Calculated properties

hexagonal Sb$_{3}$Te$_{4}$ (P6$_{3}$/m) was studied in rSCAN (remark: doubtful), where its density of states within about 0.4 eV of the Fermi level equals 0.419 states/eV per atom.
CuInO2 (R3m) (on the lattice of CuGaO2) was studied in PBE, where its density of states within about 0.2 eV of the Fermi level equals 0.388 states/eV per atom and its mean Fermi velocity equals 1.983 10⁵ m/s.
Cd3SeTe2 (Cm) was studied in bond-order (force field), where its volume equals 31.7 Å³ per atom.
Within WC, Heusler Co$_{2}$MnSi (Fm$\bar{3}$m) (in the unit cell of MnCo$_{2}$Ge) is found to have a density of states within about 0.2 eV of the Fermi level of 0.320 states/eV per atom, a mean Fermi velocity of 4.938 10⁵ m/s, a spin polarisation near the Fermi level of 99.66 % and a largest spin moment on one atom of 2.925 μB. In the lab, unstrained Co2MnSi (Heusler, Fm-3m) shows an ordered moment of 3.57 μB (for Mn).
Within PBEsol, rhombohedral Hf$_{3}$Y$_{2}$C$_{4}$P (R3m) is found to have a density of states within about 0.2 eV of the Fermi level of 0.277 states/eV per atom.
Mg2CrAs2O9 (Iba2) was studied in PBE+U, where its volume equals 14.7 Å³ per atom.
Within LDA, TiTaN2 (P-6m2) (at 4 GPa) is found to have a density of states within about 0.2 eV of the Fermi level of 0.420 states/eV per atom and a mean Fermi velocity of 4.017 10⁵ m/s.
trigonal ScGe$_{2}$SbTe$_{5}$ (P3m1) ((0001) in-plane biaxial strain of -1.5%) was studied in HSEsol, where its calculated band gap equals 0.66 eV.
Within PBE, RbAlSiO4 (P63) (+3% uniaxial strain along [11-20]) is found to have a calculated smallest direct gap of 4.454 eV.
rhombohedral MgSrO$_{2}$ (R$\bar{3}$m) was studied in LDA (remark: without LO-TO splitting), where its top optical phonon equals 501 cm⁻¹.
orthorhombic PdPtFeCr (Pmm2) was studied in rSCAN, where its volume equals 14.2 Å³ per atom.
Within PBEsol, orthorhombic NiPtSi$_{2}$ (Pmc2$_{1}$) (pressure: 10 GPa) is found to have a longest distance from Si to its first shell of neighbours of 2.682 Å and a change in volume of -4.572 %.
tetragonal VSi$_{5}$C$_{6}$ (P$\bar{4}$m2) (pressure: 7.5 GPa) was studied in revTPSS, where its calculated band gap equals 0.00 eV.
rhombohedral BaTiO3 (R3m) was studied in HSEsol, where its calculated band gap equals 4.04 eV. Experimentally, BaTiO3 (perovskite, P4mm) has a band gap of 3.3 eV (approximate).
cubic TaKO$_{3}$ (uniaxial strain ε = -1.5% along [111]) was studied in r2SCAN, where its lowest optical phonon at the zone centre (negative if imaginary) equals 30.95 cm⁻¹, its mean electronic relative permittivity equals 4.903, its long-wavelength refractive index (mean over directions) equals 2.214 and its birefringence (extraordinary less ordinary index) equals -0.016. Experimentally, unstrained TaKO3 (Pm-3m) has an electronic permittivity of 4.592 and a refractive index of 2.2256 (single crystal, at 633 nm, refractive index at 1539 nm).
Within PBE, monoclinic Ge$_{2}$ZrTiO$_{8}$ (P2) ((001) in-plane biaxial strain of +0.75%) (remark: doubtful) is found to have a hole mass (harmonic mean over directions) of 3.141 m_e.
Within PET-OMAD-S (machine-learned potential), monoclinic InSc$_{2}$N$_{3}$ (C2/m) is found to have a volume of 11.6 Å³ per atom.
Within PBE+U, orthorhombic Ni$_{2}$LiNaO$_{3}$ (P2$_{1}$2$_{1}$2$_{1}$) is found to have a net moment of 0.00 μB per atom.
Within r2SCAN, YIr2Si2 (I4/mmm) (at 6 GPa) is found to have a volume of 15.9 Å³ per atom. When YIr2Si2 (P4/nmm) at ambient pressure is measured, the volume is 16.12 Å³/atom (293 K, diffraction).
Within r2SCAN, InAlN2 (P3m1) is found to have an elastic Debye temperature of 548.5 K.
Within PBEsol, monoclinic TiCrCO (Cm) is found to have a volume of 9.3 Å³ per atom.
Within r2SCAN, shandite-type Sn$_{2}$Ni$_{3}$S$_{2}$ (R$\bar{3}$m) ((11$\bar{2}$0) in-plane biaxial strain of +3%) is found to have a calculated band gap of 0.00 eV. In experiments on unstrained Sn2Ni3S2 (R-3m), the band gap is 0 eV (metallic, no gap).
Ba2HfZrO6 (P4/mmm) was studied in TPSS, where its calculated band gap equals 3.45 eV.
A 2D form of GaInS$_{2}$ was studied in r²SCAN+D4 (remark: doubtful), where its ionization potential equals 6.79 eV.
Within SCAN, rhombohedral ReW$_{4}$ (R$\bar{3}$m) is found to have a volume of 15.3 Å³ per atom.
epsilon-SnCu$_{3}$ (Pmmn) was studied in PW91, where its density of states within about 0.2 eV of the Fermi level equals 0.264 states/eV per atom.
Within PET-OMat-S (machine-learned potential), 15R-ZnS is found to have an energy relative to the P63mc structure of 0.94 meV/atom.
orthorhombic CuNi$_{2}$Mn (Cmmm) was studied in LDA (remark: not the ground state), where its energy of formation equals 0.09 eV per atom.
Within PBE+U, monoclinic Cr$_{2}$Fe$_{2}$O$_{7}$ (C2/m) is found to have a net moment of 1.27 μB per atom.
Within PBE, monoclinic CoIrGeSi (P2$_{1}$) ((001) in-plane biaxial strain of -1.5%) (remark: doubtful) is found to have a longest distance from Si to its first shell of neighbours of 3.114 Å.
trigonal MgCd$_{2}$S$_{3}$ (P3m1) was studied in HSE06@PBE, where its calculated smallest direct gap equals 2.545 eV.
Within PET-OMat-S (machine-learned potential), monoclinic In$_{5}$NP$_{3}$As (Cc) (Cc ordering, 47% unlike pairs) is found to have a volume of 24.6 Å³ per atom.